Calculated properties

- wurtzite zinc(II) selenide, -2.4% biaxial strain in the (10-10) plane: HSE06@PBE computed smallest direct gap 2.229 eV [lab value: unstrained ZnSe (wurtzite, P63mc): band gap = 2.8 eV (0 K, direct)]
- Si3CGe2 [No. 156], +0.75% biaxial strain in the (0001) plane: GGA-PBEsol (remark: doubtful) density of states within about 0.2 eV of the Fermi level 0.131 states/eV per atom
- Pt3PdSe3Te [No. 6]: GGA-PBEsol bulk modulus 104 GPa
- rock-salt CaS [Fm-3m], -0.75% biaxial strain in the (001) plane: PBE+D3 volume 22.6 Å³ per atom [lab value: unstrained CaS (Fm-3m): volume = 23.03 Å³/atom (diffraction)]
- Pu2C3-type lanthanum sesquicarbide: GGA-PBE lattice constant a 8.817 Å, density 6.082 g/cm³, mean distance to the nearest neighbour 1.880 Å, shortest distance from C to its first shell of neighbours 1.330 Å, longest distance from C to its first shell of neighbours 1.330 Å [lab value: a = 8.815 Å (laboratory powder X-ray diffraction), density = 6.07 g/cm³ (Pu2C3 type, X-ray)]
- GeBi2Te4, sheet: r²SCAN computed smallest direct gap 1.326 eV
- magnesium metagermanate (MgGeO3) [No. 99], at 1.5 GPa: r²SCAN computed band gap 2.01 eV [lab value: MgGeO3 (Pbca) at ambient pressure: optical gap = 5.68 eV (polycrystal, 295 K, diffuse reflectance)]
- GaCo2O3F [No. 62]: PBE+U energy of formation -1.77 eV per atom
- Si2CN4 [No. 41]: PBE0@PBE computed band gap 6.48 eV
- Si2GeO6 [No. 5], +2.4% biaxial strain in the (001) plane: rev-vdW-DF2 (remark: doubtful) hole mass (harmonic mean over directions) 3.201 m_e
- SrK2C2O6 [No. 166]: MACE-MPA-0 (machine-learned potential) (remark: without LO-TO splitting) top optical phonon 1371 cm⁻¹
- defect chalcopyrite CdGa2S4 [I-4]: MACE-MPA-0 (machine-learned potential) volume 23.6 Å³ per atom [lab value: volume = 22.37 Å³/atom (diffraction)]
- Pb4Te3Se [No. 221], -1% uniaxial strain along [110]: PET-MAD-S 1.6 (machine-learned potential) volume 33.8 Å³ per atom
- cubic potassium niobium oxide, on the lattice of RbNbO3: vdW-DF-C09 mean electron mass 0.38 electron masses
- MgGaCH [No. 123]: GGA-PBEsol density of states within about 0.2 eV of the Fermi level 0.121 states/eV per atom, shear modulus (Hill average) 68.15 GPa, Young's modulus (Hill average) 170.2 GPa, elastic constant C11 250.5 GPa, elastic constant C12 55.22 GPa, elastic constant C13 46.58 GPa
- SnZrPb2O6 [No. 8]: GGA-PBE density 8.121 g/cm³, mean distance to the nearest neighbour 2.128 Å, lattice constant a 5.963 Å, lattice constant b 5.914 Å, lattice constant c 8.354 Å, β of the conventional cell 90.97 °